Simulation summary

Task: estimate the DFT (r2SCAN) result for rhombohedral Cs2CrPu3O12 [R-3m, No. 166].
Answer: volume 17.0 Å³/atom

Q: What does DFT (r2SCAN) give for triclinic MgNi2Pd8 [P-1, No. 2]?
A: The volume is 14.4 Å³/atom.

Q: What does DFT (r2SCAN) give for orthorhombic Mn3GeN [Cmcm, No. 63]?
A: The volume is 12.9 Å³/atom.

Task: estimate the r2SCAN+U result for rhombohedral CsPu(SO4)2 [R-3, No. 148].
Answer: volume 17.3 Å³/atom

Task: estimate the DFT (r2SCAN) result for tetragonal Y2Cu4Ga3Si [P-4m2, No. 115].
Answer: volume 16.5 Å³/atom

Q: What does r2SCAN+rVV10 give for monoclinic K2Ce2VS6 [C2/m, No. 12]?
A: The volume is 26.5 Å³/atom.

Task: estimate the DFT (r2SCAN) result for tetragonal V2MoRu3 [P4/mmm, No. 123].
Answer: volume 13.8 Å³/atom

Task: estimate the r2SCAN+rVV10 result for rhombohedral KBiPo2 [R-3m, No. 166].
Answer: volume 38.9 Å³/atom

Q: What does r2SCAN+U+rVV10 give for tetragonal CsRb2FeCl5 [I4/mcm, No. 140]?
A: The volume is 30.7 Å³/atom.

Task: estimate the DFT (r2SCAN) result for orthorhombic Sn2IF3 [C222_1, No. 20].
Answer: volume 23.4 Å³/atom
In the lab, Sn2IF3 (Cmcm) shows a volume of 22.97 Å³/atom (diffraction).

Task: estimate the DFT (r2SCAN) result for tetragonal Ru2NbSn [I4/mmm, No. 139].
Answer: volume 16.1 Å³/atom

Q: What does DFT (r2SCAN) give for Ni6SnTe2 [I4mm]?
A: The volume is 15.1 Å³/atom.

Q: What does DFT (r2SCAN) give for tetragonal Pt6ZnAl [P4/mmm, No. 123]?
A: The volume is 14.7 Å³/atom.

Task: estimate the DFT (r2SCAN) result for Gd2ReB6 [Pbam].
Answer: volume 11.0 Å³/atom

Q: What does r2SCAN+rVV10 give for rhombohedral Na2TlLaCl6 [R3, No. 146]?
A: The volume is 28.6 Å³/atom.

Task: estimate the DFT (r2SCAN) result for orthorhombic Pd5Cu2Si [Pbam, No. 55].
Answer: volume 13.7 Å³/atom

Q: What does DFT (r2SCAN) give for rhombohedral SrPt6Al12 [R-3m, No. 166]?
A: The volume is 17.2 Å³/atom.

Q: What does DFT (r2SCAN) give for TiAgZn2 [Fm-3m]?
A: The volume is 15.2 Å³/atom.

Task: estimate the r2SCAN+U result for K2LiCoF6 [Immm].
Answer: volume 12.5 Å³/atom

Q: What does r2SCAN+rVV10 give for Rb2PbUTe4 [P2/m]?
A: The volume is 38.8 Å³/atom.

Task: estimate the DFT (r2SCAN) result for orthorhombic NiRu5Al6 [Immm, No. 71].
Answer: volume 13.0 Å³/atom

Q: What does r2SCAN+rVV10 give for triclinic FrHI4 [P-1, No. 2]?
A: The volume is 41.0 Å³/atom.

Q: What does r2SCAN+U give for KZrVF7 [Pnna]?
A: The volume is 14.0 Å³/atom.
Experiment gives KZrVF7 (Pnna) a volume of 14.17 Å³/atom (diffraction).

Q: What does r2SCAN+rVV10 give for orthorhombic CsNaPdSb2 [Cmcm, No. 63]?
A: The volume is 31.4 Å³/atom.

Q: What does r2SCAN+rVV10 give for K3Pr2HoS6 [C2/m]?
A: The volume is 27.0 Å³/atom.

Task: estimate the r2SCAN+rVV10 result for RbNa2VS4 [I-42m].
Answer: volume 26.2 Å³/atom

Q: What does r2SCAN+rVV10 give for triclinic KRuHCl6 [P-1, No. 2]?
A: The volume is 22.6 Å³/atom.

Task: estimate the DFT (r2SCAN) result for hexagonal Ta4CuGaC2 [P-6m2, No. 187].
Answer: volume 13.9 Å³/atom

Task: estimate the r2SCAN+rVV10 result for orthorhombic Rb2LiGeBr5 [Cmc2_1, No. 36].
Answer: volume 31.5 Å³/atom

Task: estimate the r2SCAN+rVV10 result for monoclinic YPaSe4 [C2/m, No. 12].
Answer: volume 30.1 Å³/atom

Q: What does r2SCAN+U give for Ra2UF8 [C2/m]?
A: The volume is 16.6 Å³/atom.

Q: What does r2SCAN+rVV10 give for orthorhombic C16H16CaO5S [Cmc2_1, No. 36]?
A: The volume is 10.2 Å³/atom.